* beta-HgS, (110) slab, 4.2 Å film: hybrid DFT (HSE06) calculated minimum direct band gap 2.106 eV [experimental value: HgS (F-43m): optical gap = 0.54 eV (film, absorption edge from transmission and reflection)]
* In2TeSe (R3m), sheet, 2 layers: HSE06@PBE calculated minimum direct band gap 1.392 eV
* ordered Hg0.5Zn0.5F2 (Cmmm): PBE0@PBE calculated minimum direct band gap 4.354 eV
* ilmenite-type NaNbO3 (R-3): HSE06+D3(BJ) calculated minimum direct band gap 5.611 eV [experimental value: NaNbO3 (Pbcm): smallest direct gap = 4.45 eV (295 K, spectroscopic ellipsometry)]